DFT results

Sc2YGaN4 (C2/m)
functional: PBEsol
isotropic aggregate VS: 4.573 km/s
Debye temperature from elastic constants: 667.6 K

Co3RuY2 (R-3m, #166)
functional: r²SCAN
D_calc: 7.758 g/cc
average nearest-neighbour interatomic distance: 2.705 Å
lattice parameter along the a axis: 5.201 Å
c: 12.49 Å
avg. NN distance at the Y site (16 neighbors): 3.063 Å

ordered BeS0.5Te0.5 (I-42d, #122), +3.6% biaxial strain in (001), no Poisson relaxation
functional: r²SCAN
minimum optical phonon frequency ω_min at the Γ point (imaginary modes negative): 124.5 cm^-1
average high-frequency dielectric constant: 6.035
long-wavelength refractive index n∞ averaged over polarisation directions: 2.457
double refraction (ne − no): -0.021

Na2CoSnI6 (R3)
functional: HSE06
remark: doubtful: the run may have ended in a false, metastable or unconverged electronic or spin state
magnetic moment per atom: 0.2 μB per atom

ordered W2Si0.25Ge0.75 (P422, #89)
functional: r²SCAN
volume per atom: 15 Å^3/atom

Al3Ir3Zr2HfMg3 (Imm2, #44)
functional: r²SCAN
remark: doubtful
me*: 1.26 m0

ZnLiPO4 (I-4, #82)
functional: MACE-MPA-0 (machine-learned potential)
modulus of rigidity (Hill average): 29.65 GPa
VRH Young's modulus: 76.81 GPa
stiffness matrix element C11: 94.53 GPa
stiffness matrix element C12: 38.73 GPa
stiffness matrix element C13: 53.05 GPa
stiffness matrix element C33: 83.99 GPa

Zn4TeS3 (Pm)
functional: rVV10
volume per atom: 23 Å^3/atom

CMo2 (P-3m1, #164)
functional: mBEEF
near-Fermi-level density of states (DOS, window half-width ≈ 0.2 eV): 0.450 states/eV per atom
avg. Fermi velocity vF: 6.650 10⁵ m/s

SrBaSeSO8 (P3m1, #156), (10-10) biaxial strain, ε = -0.5%
functional: HSE06
computed band-gap energy: 6.2 eV

GaNi2Ca (R-3m, #166)
functional: r²SCAN
300 K lattice-scattering resistivity in the basal plane: 9.531 micro-ohm cm
c-axis electron-phonon resistivity at 300 K: 57.29 micro-ohm cm
electron-phonon mass enhancement parameter λ: 0.366
electron mean free path at 300 K: 7.874 nm

W4TiTa3 (P4/mmm, #123)
functional: vdW-DF3-opt1
volume per atom: 16 Å^3/atom

Ag2InGaGeO6 (C2)
functional: HSE06
maximum zone-centre vibrational frequency of the computational cell: 661.4 cm^-1
excess enthalpy over a mechanical mixture of C2/m Ag2In2GeO6 and C2/m Ag2Ga2GeO6: 14.52 meV per atom

Al2Ga4InAs7 (R3m, #160)
functional: PET-OMat-S (machine-learned potential)
bulk modulus K: 59 GPa

ordered NaLiCdSe1.5S0.5 (C2, #5)
functional: r²SCAN+D3(BJ)
hole conductivity effective mass (directional harmonic mean): 0.478 m0

zinc-blende HgTe, [111] axis strained uniaxially by +2%
functional: Stillinger-Weber (force field)
remark: without LO-TO splitting
ω_max(Γ): 170 cm^-1
experiment: HgTe (zinc blende, F-43m): highest zone-centre phonon = 116 cm⁻¹ (film, 1.5 K, resonant Raman scattering)

Si2CGe (Pmn21), +2.4% uniaxial strain along [010]
functional: r²SCAN
distance from silicon to the furthest atom in its first coordination sphere: 1.995 Å
mean strain normal to the load axis: -0.938 %

In3Ga2N5 (R3m)
functional: HSE06
me*: 0.10 m0

RbClF (I4/mmm)
functional: PBEsol
remark: doubtful
hole conductivity effective mass (directional harmonic mean): 3.537 m0

Pt3Ti (I4/mmm, #139), in the TiAl3 lattice
functional: revTPSS
near-Fermi-level density of states (DOS, window half-width ≈ 0.2 eV): 0.625 states/eV per atom
avg. Fermi velocity vF: 3.525 10⁵ m/s

MgRuTe (F-43m)
functional: r²SCAN
computed band-gap energy: 0.0 eV

AlAuNiZr (P-6m2, #187)
functional: SevenNet-0 (machine-learned potential)
remark: without LO-TO splitting
ω_max(Γ): 288 cm^-1

B2Al4AsSb5 (P3m1, #156), applied [0001]–[1-100] shear of +2.25%
functional: HSE06
computed band-gap energy: 0.4 eV

Pb2SeBr2 (R-3m, #166)
functional: r²SCAN+rVV10
me*: 0.28 m0